DFT results

As measured, FeNi2 (alloy, Fm-3m) has a saturation moment per atom of 1.444 μB (2 K, SQUID).
Q: What does DFT (PBE) give for tetragonal FeNi$_{2}$ (space group No. 139)?
A: The net magnetization is 1.26 Bohr magnetons per atom.

When WO3 (P21/c) is measured, the formation enthalpy is -842.9 kJ/mol.
Q: What does RPBE give for tetragonal WO$_{3}$ (tungsten trioxide) (space group No. 113) (remark: doubtful: it includes the strain energy of another functional's geometry)?
A: The formation energy per atom is -2.03 eV atom⁻¹.